{"formula": "zircon-type LaVO4", "xc": "HSEsol", "V/N [Å³ per atom]": 14.8, "lab value": "LaVO4 (P21/c): volume 13.91 Å³/atom (diffraction)"}
{"formula": "Ga4Te3S", "sg": "P63mc", "xc": "r2SCAN+rVV10", "V/N [Å³ per atom]": 28.1}
{"formula": "AlVO3", "sg": "R-3", "xc": "r²SCAN", "V/N [Å³ per atom]": 9.3}
{"formula": "LiIr", "sg": "P-6m2", "xc": "r²SCAN", "V/N [Å³ per atom]": 13.3, "lab value": "volume 13.36 Å³/atom (diffraction)"}